Computed values

With HSE06, we obtain for CaRuGa₂ (P4/mmm, #123) a bulk elastic modulus of 91 GPa.
Calculations on SnSi3 (Pmma) (-3% uniaxial strain along [001]) with optB86b-vdW yield an electronic density of states near the Fermi level (within about 0.2 eV) of 0.114 states/eV per atom.
With PBEsol+D4+SOC, we obtain for Mg₂Al₂S₂Se₃ (P-3m1, #164) a lowest ω_opt(Γ) (< 0 if imaginary) of 39.53 cm^-1.
Calculations on Na₄HClBr₂ (P2/m, #10) with r2SCAN+D4 yield a formation energy of -1.53 eV atom⁻¹.
Calculations on In3AlAs4 (Pm) with r2SCAN yield a lowest ω_opt(Γ) (< 0 if imaginary) of 43.92 cm^-1.
With r2SCAN, we obtain for Sn₂BiNbO₆ (R3, #146) a calculated band gap of 2.10 eV.
Calculations on ScRuGe (P-62m) with r2SCAN yield a formation energy of -0.86 eV atom⁻¹.
Calculations on In₃Tl₃AlAs₇ (R3m, #160) with MACE-MPA-0 (machine-learned potential) yield a lowest ω_opt(Γ) (< 0 if imaginary) of 16.23 cm^-1.
With N12, we obtain for CsK₂Br₃ (P-3m1, #164) an elastic stiffness coefficient c13 of 9.09 GPa, an elastic stiffness coefficient c33 of 18.84 GPa, an elastic stiffness coefficient c44 of 9.39 GPa, a polycrystalline Poisson's ratio ν (Hill average) of 0.266, a polycrystalline P-wave velocity of 2.606 km/s and an isotropic aggregate VS of 1.471 km/s.
Calculations on Sr₂Ca₃Bi₂O₂ (P-4m2, #115) with MACE-MPA-0 (machine-learned potential) yield a formation energy of -1.81 eV atom⁻¹.
With r2SCAN, we obtain for TiW (Amm2, #38) an electron-phonon coupling constant λ of 0.509 and a 300 K electron mean free path of 4.329 nm.
With r2SCAN, we obtain for GaAl₅P₅As (Cm, #8) (biaxially strained by +2% in the (001) plane) a cell length a of 17.30 Å, a unit-cell parameter b of 3.975 Å, a cell length c of 7.722 Å, a density of 2.795 g/cm³, an average nearest-neighbour interatomic distance of 2.387 Å and a min. As–1NN distance of 2.442 Å.
With r2SCAN, we obtain for RhSc3S6 (R-3) a formation energy of -1.75 eV atom⁻¹.
With MACE-MPA-0 (machine-learned potential), we obtain for Co2AlSi (Fm-3m) (-0.8% biaxial strain in the (110) plane) (remark: without LO-TO splitting) an ω_max(Γ) of 378 cm^-1.
With PBEsol, we obtain for CoAg₂SnTe₄ (I-42m, #121) (remark: not the ground state) a net spin moment of 0.22 Bohr magnetons per atom.
Calculations on Ta3In (P4/mmm) with r2SCAN yield an electronic density of states near the Fermi level (within about 0.2 eV) of 0.528 states/eV per atom, a Fermi-surface average of vF of 4.020 10⁵ m/s, an intraband plasma frequency ωp (isotropic average) of 3.915 eV, an ωp ∥ c of 3.110 eV, a bulk resistivity × MFP, directional mean of 16.53 10⁻¹⁶ Ω m² and a ρ0λ within the basal plane of 14.07 10⁻¹⁶ Ω m².
With r2SCAN, we obtain for CoAl₇ (P2/m, #10) (in the unit cell of AgAl₇) an average nearest-neighbour interatomic distance of 2.702 Å and an average Co-site bond length (12 nearest neighbors) of 2.750 Å.
With mBEEF, we obtain for NbIrGe (P-6m2) a calculated band gap of 0.00 eV.
Calculations on molybdenum mononitride (P6₃/mmc, #194) (pressurized to 1.5 GPa) with PET-OMat-S (machine-learned potential) yield a volume of 10.0 Å³/atom. In the lab, MoN (P63mc) at ambient pressure shows a volume of 10.01 Å³/atom (diffraction).
Calculations on ScPtAs (F-43m, #216) with MACE-MPA-0 (machine-learned potential) yield a volume of 19.3 Å³/atom.
Calculations on Li5VO5 (C2/m) with rev-vdW-DF2 (remark: doubtful) yield an electron effective mass m* of 1.25 m₀.
Calculations on CaCoOS (Cmc2₁, #36) with SCAN+rVV10 yield a net spin moment of 0.00 Bohr magnetons per atom.
Calculations on Li₂InAlS₄ (I-42m, #121) with r2SCAN yield a calculated band gap of 2.75 eV.
With PBEsol, we obtain for Zn5S4Se (Imm2) a lowest ω_opt(Γ) (< 0 if imaginary) of 60.33 cm^-1, a mean electronic dielectric constant ε∞ of 6.351, a directionally averaged lattice thermal conductivity κL at room temperature of 19.64 W/(m·K), an isotropic average of the lattice thermal conductivity tensor at room temperature in the absence of isotopic disorder of 20.76 W/(m·K) and an isotropically averaged refractive index n(λ → ∞) of 2.520.